First-principles data

magnetoplumbite-type SrAl12O19
functional: DFT-r2SCAN
D_calc: 4.03 g/cm³
decomposition energy (negative if stable): -5 meV per atom
crystal binding energy relative to isolated atoms: 6.41 eV/atom

VRh2Be (No. 225)
functional: DFT-r2SCAN
maximum local magnetic moment: 0.60 Bohr magnetons
μ_0M: 0.21 T
abs((N_↑ − N_↓)/(N_↑ + N_↓)) at E_F: 77 %
ferromagnetic stabilization energy relative to the lowest competing magnetic order: 21 meV per magnetic atom

GeSbTe3 (R3m)
functional: r2SCAN+rVV10
D_calc: 6.37 g/cm³
decomposition energy (negative if stable): 44 meV per atom
crystal binding energy relative to isolated atoms: 2.94 eV/atom
D(E_F): 0.52 per eV per atom

Na3BiO4 (No. 13)
functional: an optimally tuned hybrid (PBE-based, with a spin-orbit correction)
calculated difference between the minimum direct gap and the fundamental gap with the optimally tuned hybrid functional: 0.15 eV

PuNi2Ga(001) (No. 51)
functional: RPBE
energy of nitrogen adsorption with the revised Perdew–Burke–Ernzerhof (RPBE) functional: -0.55 eV

BiInSe3 (No. 160)
functional: DFT-HSE06
bandgap calculated with spin–orbit coupling (SOC): 0.53 eV
measured: BiInSe3 (alloy, R-3m): band gap = 0.85 eV (film, optical)

Ba24Si7O36(AsO4) (No. 119)
functional: r2SCAN0
calculated band gap: 2.66 eV

YCuTe2 (No. 10)
functional: r2SCAN+rVV10
conduction-band density of states effective mass: 0.30 m₀
hole DOS mass: 0.79 m₀
minimum energy separation to the next conduction band for states near the CBM: 0.58 eV
electron effective mass in the lightest direction: 0.21 m₀
effective electron mass m_n* in the direction of largest mass: 0.47 m₀
abs(E_c↑ − E_c↓): 0.00 eV

InGa7N8 (F-43m)
functional: DFT-HSE06
bandgap calculated with spin–orbit coupling (SOC): 2.47 eV

Zn2InSbO6 (No. 146)
functional: r2SCAN+rVV10
total magnetic moment per atom: 0.00 μ_B/atom

CuGeAsTe(10-14) (No. 160)
functional: r2SCAN+rVV10
surface energy σ: 0.60 J m-2

Cu2MgSiTe4 (No. 82), V_Te^{0} center
functional: r2SCAN+rVV10
net moment change per monovacancy (ΔM_vac): 0.00 Bohr magnetons

Ca3Au2Bi2 (No. 71)
functional: DFT-r2SCAN
cell volume per atom: 28.6 Å3/atom

LaMgPdSi2 (No. 119)
functional: DFT-r2SCAN
D_calc: 5.60 g/cm³
decomposition energy (negative if stable): -14 meV per atom
crystal binding energy relative to isolated atoms: 4.61 eV/atom
D(E_F): 0.25 per eV per atom

BiCuO2 (P21/m)
functional: DFT-r2SCAN
ion-clamped dielectric constant (r²SCAN): 6.58

SrInP (P4/nmm)
functional: DFT-HSE06
calculated band gap: 0.00 eV

ZnBeSi2N4 (No. 82)
functional: HSE06 with spin-orbit coupling where it matters, averaged at 300 K, over all directions
⟨m_h*⟩ (HSE06): 2.24 m₀

Ti2Rh (I4/mmm)
functional: DFT-r2SCAN
formation energy: -0.67 eV/atom

InGaSe2 (P3m1)
functional: rev-vdW-DF2
formation energy: -0.34 eV/atom

GeTe(110) (No. 63)
functional: r2SCAN+D4
surface energy σ: 0.25 J m-2

K2Ti4O9 (C2/m)
functional: r2SCAN+rVV10
D_calc: 3.50 g/cm³
decomposition energy (negative if stable): 1 meV per atom
crystal binding energy relative to isolated atoms: 6.31 eV/atom

NaAuTe (F-43m), no spin
functional: r2SCAN+rVV10
D_calc: 7.87 g/cm³
crystal binding energy relative to isolated atoms: 3.01 eV/atom
D(E_F): 0.008 per eV per atom

ordered Cd0.2Zn0.8Te (No. 82)
functional: DFT-r2SCAN
D_calc: 5.64 g/cm³
decomposition energy (negative if stable): 4 meV per atom
crystal binding energy relative to isolated atoms: 2.39 eV/atom

ZrSn2O6 (No. 162), start: r²SCAN
functional: GW (G0W0 from r2SCAN)
calculated band gap: 5.51 eV

Ti3SiO (No. 63)
functional: r2SCAN+rVV10
shear elastic modulus: 103 GPa
Young's modulus (Y): 261 GPa

skutterudite CoAs3
functional: DFT-r2SCAN
ion-clamped dielectric constant (r²SCAN): 22.76
measured: electronic permittivity = 26.25

Sc2Mg (No. 63)
functional: DFT-r2SCAN
remark: the magnetic order is undecided
total magnetic moment per atom: 0.35 μ_B/atom

Y2Ni2Ga (Immm)
functional: DFT-r2SCAN
formation energy: -0.55 eV/atom

W2Tc3Al (P4/mmm)
functional: DFT-r2SCAN
incompressibility: 273 GPa

Ba2Bi2O2Te3(20-1) (No. 12)
functional: HSE06, as a correction to r2SCAN+rVV10
ionization potential from the HSE06 hybrid functional: 4.90 eV
HSE06 electron affinity of the most stable surface: 3.21 eV

Mg7Sc16VO32 (No. 215)
functional: r2SCAN0
formation energy: -3.62 eV/atom

Sr2Hf7O16 (No. 148)
functional: DFT-r2SCAN
cell volume per atom: 12.5 Å3/atom